First-principles data

As measured, SrSn4 (Cmcm) has a volume of 28.32 Å³/atom (293 K, diffraction). PBEsol gives SrSn4 intermetallic (I4/mmm) a volume of 30.8 Å³ per atom.

r²SCAN+rVV10 predicts that AlB3N4 (Pm) (-1% uniaxial strain along [001]) has a lattice constant a of 4.459 Å, a lattice constant b of 2.625 Å, a lattice constant c of 5.156 Å, a density of 3.203 g/cm³, a mean distance to the nearest neighbour of 1.538 Å and a shortest distance from N to its first shell of neighbours of 1.470 Å.

PET-MAD-S 1.6 (machine-learned potential) predicts that Y2PtAl intermetallic (Amm2) has a shear modulus (Hill average) of 22.25 GPa, a Young's modulus (Hill average) of 60.73 GPa, a Poisson's ratio (Hill average) of 0.365, a longitudinal speed of sound in a polycrystal of 3.874 km/s, a transverse speed of sound in a polycrystal of 1.788 km/s and an elastic Debye temperature of 208.3 K.

PBEsol predicts that CuCdHgAs2O8 (P1) has a volume of 13.9 Å³ per atom.

HSE06 predicts that InAl3P3Sb (P3m1) has a calculated smallest direct gap of 1.060 eV and a hole mass (harmonic mean over directions) of 0.282 m_e.

PBEsol on HSE06 bands with spin–orbit coupling predicts that GaAl2P2Sb (I-4m2) has an electron mobility at 300 K (mean over directions) of 360.3 cm²/(V s), an electron mobility at 300 K (in the basal plane) of 492.1 cm²/(V s), an electron mobility at 300 K (along c) of 96.71 cm²/(V s), an electron mobility at 300 K (along the stress) of 96.71 cm²/(V s), an electron mobility at 300 K (across the stress, on average) of 492.1 cm²/(V s) and a hole mobility at 300 K (mean over directions) of 592.3 cm²/(V s).

r²SCAN gives AgCuAsO4 (I-4) (shear strain of +1.5% between the [100] and [001] directions) (remark: doubtful: two programs disagree under PBEsol) a shortest distance from O to its first shell of neighbours of 1.699 Å and a longest distance from O to its first shell of neighbours of 1.700 Å.

r²SCAN predicts that InGa2P2As (I-4m2) (at 1.5 GPa) has a volume of 22.4 Å³ per atom.